Calculations on TiBaO3 (Pm-3m) (under 12 GPa pressure) with r2SCAN meta-GGA yield an a of 3.920 Å, a ρ of 6.426 g cm⁻³ and a mean nearest-neighbor separation of 2.123 Å. As measured, TiBaO3 (cubic perovskite, Pm-3m) at ambient pressure has a = 3.996 Å and a density of 6 g/cm³ (approximate).
With DFT (PBEsol), we obtain for ZnTe (Pnma) (under 1 GPa pressure) a mean atomic volume of 27.2 Å³/atom. As measured, ZnTe (F-43m) at ambient pressure has a volume of 28.22 Å³/atom (diffraction).
Calculations on C6H6N2O2 (Pna21) with HSE06+D3 yield a theoretical energy gap of 3.80 eV.
Calculations on Pd5Ag2Cu2Sn3 (Imm2) (+2.4% uniaxial strain along [001]) with PET-OMat-S (machine-learned potential) yield a total energy per atom referenced to zero strain of 1.785 meV/atom and a uniaxial stress (tension positive) of 1.449 GPa.
With DFT (PBEsol), we obtain for InBa (P-1) an electronic density of states near the Fermi level (within about 0.2 eV) of 0.655 states/eV per atom, a shear modulus (VRH average) of 8.19 GPa, a Young's modulus E in the Hill approximation of 21.70 GPa, a VRH Poisson's ratio of 0.325, a vL (polycrystal) of 2.334 km s⁻¹ and an aggregate shear-wave velocity VS of 1.188 km s⁻¹.
Calculations on GaS (R-3m) (at 2 GPa) with rev-vdW-DF2 yield a harmonic mean of the directional hole effective masses of 0.332 m0.
With HSE06 hybrid DFT, we obtain for ordered Ba0.5Ca0.5Al2O4 (Pm) ((100) plane strained biaxially by -2.25%, remaining dimensions unchanged) a theoretical energy gap of 6.15 eV.
With HSE06 hybrid DFT, we obtain for Zr5S4 (I4/m) (+1.5% equibiaxial strain in (001)) an electronic density of states near the Fermi level (within about 0.2 eV) of 0.500 states/eV per atom.
Calculations on ZrTi3S8 (R-3m) with r²SCAN+D3(BJ) yield a theoretical energy gap of 0.31 eV.
With r²SCAN+D3(BJ), we obtain for C4H10Se (P1) a me* of 1.13 m0.
Calculations on BaSbAs (P21/m) (+1% [001] uniaxial strain, lateral dimensions fixed) with DFT (PBEsol) yield a theoretical energy gap of 0.00 eV.
With r2SCAN meta-GGA, we obtain for Ti3Te4 (R-3) a lowest ω_opt(Γ) (< 0 if imaginary) of 59.90 cm-1.
Calculations on Ni3Fe8Mn (Pmmm) (under 10 GPa pressure) with MEAM (force field) yield a mean atomic volume of 11.1 Å³/atom.
With DFT (PBEsol), we obtain for ZnPtCoTi (F-43m) (remark: not the ground state) a theoretical energy gap of 0.00 eV.
Calculations on Ba4CuNiF12 (C2/m) with HSE06 hybrid DFT yield a theoretical energy gap of 3.82 eV.
Calculations on Cu3W2Ti2 (P3m1) with mBEEF yield an electronic density of states near the Fermi level (within about 0.2 eV) of 0.791 states/eV per atom.
With HSE06 hybrid DFT, we obtain for Ga4RhRu5Mn2 (Cm) (remark: not the ground state) an electronic density of states near the Fermi level (within about 0.4 eV) of 0.353 states/eV per atom, a spin polarisation near the Fermi level of 32.70 % and a largest local magnetic moment (spin contribution) of 3.817 μB.
Calculations on orthorhombic Ni2Si (+1% axial strain in the [010] direction) with HSE06 hybrid DFT yield a theoretical energy gap of 0.00 eV. Experimentally, unstrained Ni2Si (Pnma) has a band gap of 0 eV (metallic, no gap).
Calculations on UAu2 (Cmcm) with r2SCAN meta-GGA yield an electronic density of states near the Fermi level (within about 0.2 eV) of 1.056 states/eV per atom, a spin polarisation near the Fermi level of 47.03 % and a largest local magnetic moment (spin contribution) of 2.622 μB. Experimentally, UAu2 (P6/mmm) has an ordered moment of 1 μB (for U, 2 K, magnetometry and neutron diffraction).
Calculations on B2 AlIr (Pm-3m) (+1.5% [001] uniaxial strain, lateral dimensions fixed) with r2SCAN meta-GGA yield a theoretical energy gap of 0.00 eV.
Calculations on Pd3Y2Zn (P4/mmm) (+1% equibiaxial strain in (001)) with r2SCAN meta-GGA yield a mean atomic volume of 19.2 Å³/atom.
With DFT-LDA, we obtain for NiFe2Mn (P4/mmm) (+1.6% equibiaxial strain in (001)) (remark: doubtful) a magnetic moment of 0.67 μB/atom.
With MACE-MPA-0 (machine-learned potential), we obtain for NiCaO3 (Pm-3m) a bulk elastic modulus of 99 GPa.
With WC, we obtain for Hg2CuTi-type CoMn2Ge (-2.25% equibiaxial strain in (001)) a magnetic moment of 0.75 μB/atom. Experiment gives unstrained CoMn2Ge (F-43m) a saturation moment per atom of 0.7475 μB (polycrystal, 5 K, SQUID).
With PET-OMat-S (machine-learned potential), we obtain for Pd6Fe5Ge (Immm) (remark: without LO-TO splitting) a highest phonon wavenumber at q = 0 (without LO–TO splitting) of 229 cm-1.
Calculations on AlSnFe (I4mm) with r2SCAN meta-GGA yield an elastic stiffness constant C12 of 91.26 GPa, an elastic stiffness constant C13 of 105.9 GPa, an elastic stiffness constant C33 of 166.1 GPa, an elastic stiffness constant C44 of 93.98 GPa, a largest local magnetic moment (spin contribution) of 1.395 μB and a VRH Poisson's ratio of 0.290.
Calculations on FeWV6 (Amm2) with HSE06 hybrid DFT yield an E_form of 0.06 eV/atom.
Calculations on CoTa5 (P4/mmm) with MACE-MPA-0 (machine-learned potential) yield a lowest ω_opt(Γ) (< 0 if imaginary) of 49.22 cm-1.
Calculations on Bi2GdO4Cl (P4/mmm) (-1% equibiaxial strain in (001)) with HSE06 hybrid DFT yield a mean atomic volume of 16.8 Å³/atom. As measured, unstrained Bi2GdO4Cl (P4/mmm) has a volume of 16.75 Å³/atom (diffraction).
With DFT-LDA, we obtain for InAlPt (P4/nmm) (+0.75% axial strain in the [100] direction) an electronic density of states near the Fermi level (within about 0.2 eV) of 0.389 states/eV per atom.
With DD-PBE0, we obtain for BaPb2GaO4F (I4/mcm) a theoretical energy gap of 3.29 eV.
With PBEsol+D3(BJ), we obtain for GaP5 (Cc) (under 6 GPa pressure) a theoretical energy gap of 0.00 eV.